1. ZrTiO4 [C2/m], -1.5% biaxial strain in the (001) plane: rigid-ion Morse (force field) average volume per atom 12.6 Å³ per atom
2. MoWS₄ [C2/m], +0.5% equibiaxial strain in (100): GFN1-xTB (tight binding) harmonic average of the effective mass of holes over crystal directions 1.021 m_e
3. HfZrTiN₃ [P3m1], +3% equibiaxial strain in (0001): PET-MAD-S 1.6 (machine-learned potential) average volume per atom 11.6 Å³ per atom
4. niobium arsenide [I4₁md], constrained to the NbP lattice: AM05 G_VRH 113.6 GPa, VRH-averaged elastic modulus E 299.6 GPa, C11 420.5 GPa, C12 255.2 GPa, C13 211.4 GPa, C33 322.8 GPa
5. Ga2AsP [Cm], +1% uniaxial strain along [001]: PET-OMat-S (machine-learned potential) strain-induced change in total energy 1.046 meV per atom, σ_uniaxial (tensile > 0) 1.472 GPa
6. GeSi₃ [P3m1], +2.4% equibiaxial strain in (0001): DFT (PBEsol) (remark: without LO-TO splitting) highest phonon wavenumber at q = 0 (without LO–TO splitting) 465 cm⁻¹ [measured: Si0.75Ge0.25 (diamond-type random alloy, Fd-3m): highest zone-centre phonon = 502 cm⁻¹ (film, 300 K, Raman scattering)]
7. SnGeSi₂O₈ [Imm2], -1% equibiaxial strain in (001): DFT (PBEsol) harmonic average of the effective mass of holes over crystal directions 1.277 m_e, strain-induced change in total energy 2.574 meV per atom, direction-averaged in-plane stress σip (positive for tension) -4.051 GPa
8. Si₅GeN₈ [Pm], +1.5% equibiaxial strain in (001): DFT (PBE) d_max from N to its first coordination shell 1.857 angstrom, strain component in the direction normal to (001) -1.077 %
9. CaCdCl₄, two-dimensional (2D) nanosheet: PBE+D3(BJ) calculated lowest direct band-gap energy E_dir 4.192 eV
10. LiPF₄ [P4̄3m]: DFT (PBEsol) (remark: doubtful) electron effective mass m* 1.97 m_e
11. HfZr3Si4 [Pm]: PET-OMat-S (machine-learned potential) minimum optical phonon frequency ω_min at the Γ point (imaginary modes negative) 124.7 cm⁻¹
12. PdIn₂ [C2/m], constrained to the AgIn₂ lattice: DFT-LDA mean density of states in a window of roughly ±0.2 eV centred on EF 0.407 states/eV per atom, Fermi velocity averaged over the Fermi surface 8.678 10⁵ m/s
13. Cs₂Ba₂Cl₃I₃ [Pmmm]: DFT (PBE) ρ_calc 3.192 g/cm^3, mean nearest-neighbour distance 3.411 angstrom, lattice constant a 5.979 angstrom, unit-cell edge length b 6.506 angstrom, lattice parameter c 13.74 angstrom, Ba-site bond length averaged over the 6 nearest neighbours 3.226 angstrom
14. Ti₃CrMo₂N₆ [P6̄], +0.75% equibiaxial strain in (0001): DFT (PBEsol) mean density of states in a window of roughly ±0.4 eV centred on EF 0.313 states/eV per atom, spin polarization around the Fermi energy 21.09 %, largest atomic spin magnetic moment 0.531 μB, strain-induced change in total energy 2.049 meV per atom, direction-averaged in-plane stress σip (positive for tension) 4.623 GPa
15. RbAg3O2 [P-3m1]: LAK (remark: doubtful: it includes the strain energy of another functional's geometry) enthalpy of formation -0.54 eV/atom
16. Nb₂AsP [Cm], uniaxial strain ∥ [001]: +1%: DFT (PBEsol) lattice constant a 11.90 angstrom, unit-cell edge length b 3.370 angstrom, lattice parameter c 10.22 angstrom, ρ_calc 7.395 g/cm^3, mean nearest-neighbour distance 2.541 angstrom, minimum first-shell coordination distance d_min of As 2.586 angstrom
17. Ba₂ZrSnO₆ [P4/mmm], +2.4% equibiaxial strain in (110): SevenNet-0 (machine-learned potential) strain-induced change in total energy 14.86 meV per atom, direction-averaged in-plane stress σip (positive for tension) 6.300 GPa
18. MoS2, sheet, -1.2% biaxial strain in its plane: HSE06@PBE calculated VBM–CBM gap 2.40 eV
19. Mg₂ZnO₃ [P3̄m1], +2.4% equibiaxial strain in (0001): DFT-LDA static dielectric constant 15.0
20. NaLiMn₃O₆ [C2]: CHGNet 0.3.0 (machine-learned potential) (remark: without LO-TO splitting) highest phonon wavenumber at q = 0 (without LO–TO splitting) 525 cm⁻¹
21. hexagonal close-packed osmium: r2SCAN meta-GGA mean density of states in a window of roughly ±0.2 eV centred on EF 0.561 states/eV per atom, Fermi velocity averaged over the Fermi surface 8.152 10⁵ m/s
22. NaCl-type sodium iodide, -1.2% equibiaxial strain in (001): MACE-MPA-0 (machine-learned potential) strain-induced change in total energy 1.053 meV per atom, direction-averaged in-plane stress σip (positive for tension) -0.417 GPa
23. FeCoB [Ima2], -0.75% equibiaxial strain in (001): PET-OMat-S (machine-learned potential) average volume per atom 8.8 Å³ per atom
24. NaAu₃O₂ [P3̄m1]: DFT (PBE) minimum optical phonon frequency ω_min at the Γ point (imaginary modes negative) -70.88 cm⁻¹, mean clamped-ion dielectric constant 5.663, orientationally averaged refractive index in the long-wavelength limit 2.380